Calculated properties

GGA-PBEsol run on ordered BaSi₀.₅Ge₀.₅ (Amm2) finished: average volume per atom = 30.8 Å^3/atom
r²SCAN run on TaTiMoRh (P4mm) finished: average volume per atom = 15.8 Å^3/atom
r²SCAN run on Hf₂RuRh (Fm3̄m) finished: average volume per atom = 17.0 Å^3/atom
r2SCAN+D3(BJ) run on NaTaOCl₄ (C2), -1.6% biaxial strain in the (100) plane (remark: without LO-TO splitting) finished: highest phonon wavenumber at q = 0 (without LO–TO splitting) = 546 cm^-1
PBEsol+DMFT run on Hf₃VC₂Si₂ (P3m1) finished: highest long-lived on-site d-electron moment in the paramagnetic (PM) phase = 0.399 Bohr magnetons, largest instantaneous d-electron local moment = 1.834 Bohr magnetons, quasiparticle mass renormalization = 1.230
r2SCAN+D3(BJ) run on GeO₂ (Ibam) finished: average volume per atom = 14.3 Å^3/atom [observed: GeO2 (P42/mnm): volume = 9.23 Å³/atom (diffraction)]
PET-MAD-S 1.6 (machine-learned potential) run on Zn5CdTe5Se (Cm) finished: average volume per atom = 28.6 Å^3/atom
GGA-PBEsol run on SrB₂HfO₆ (R3̄c) finished: calculated E_g^dir = 5.328 eV
rSCAN run on CaAu₂AgZn₂ (P3̄m1) finished: calculated band gap E_g = 0.00 eV
r²SCAN run on Rb₂CaZnF₆ (Fm3̄m) finished: ΔH_f = -3.29 eV atom⁻¹
WC run on NbAgCu₄ (F4̄3m), on the lattice of NbRuCu4 finished: density of states within about 0.2 eV of the Fermi energy = 0.445 states/eV per atom
MACE-MPA-0 (machine-learned potential) run on Ca₄Ta₂O₉ (P6₃/m) finished: ΔH_f = -3.21 eV atom⁻¹
rSCAN run on HfSnS₄ (Pnc2) finished: ΔH_f = -1.01 eV atom⁻¹
r²SCAN run on BiO₂ (C2/c), -1.6% uniaxial strain along [100] (remark: without LO-TO splitting) finished: highest phonon wavenumber at q = 0 (without LO–TO splitting) = 671 cm^-1
SOGGA run on FrBiCl6 (R-3) finished: lowest optical-branch frequency at the BZ center (negative for an imaginary mode) = 31.10 cm^-1
DD-RSH-CAM run on orthorhombic LaScO₃ (Pnma), +2.4% uniaxial strain along [010] finished: calculated E_g^dir = 7.324 eV [observed: unstrained LaScO3 (Pnma): band gap = 6.0 eV (onset of optical conductivity)]
N12 run on Pb4CdSnS6 (P-3m1) finished: average volume per atom = 24.6 Å^3/atom
LAK run on Sr₂LaFeO₆ (Fm3̄m) (remark: not the ground state) finished: average volume per atom = 14.5 Å^3/atom
HSE06+D3(BJ) run on Sc₂N (R3̄m) finished: average volume per atom = 15.2 Å^3/atom
GGA-PBEsol run on CdZn3Te4 (P-43m) finished: average volume per atom = 29.4 Å^3/atom
HSE run on KNa₂P (Pmmn) finished: calculated E_g^dir = 0.864 eV
r²SCAN run on MgLaSn (I4/mmm) finished: average volume per atom = 29.0 Å^3/atom
GGA-PBEsol run on AgZn₂GaSe₄ (I4̄2m), +2.4% uniaxial strain along [110], other dimensions held (remark: without LO-TO splitting) finished: highest phonon wavenumber at q = 0 (without LO–TO splitting) = 238 cm^-1
PET-OMAD-S (machine-learned potential) run on Cu₃AuN (Pm3̄m) finished: longitudinal sound velocity v_l (polycrystalline) = 4.548 km s⁻¹, v_t (polycrystal) = 2.153 km s⁻¹, Debye characteristic temperature from elastic data = 318.0 K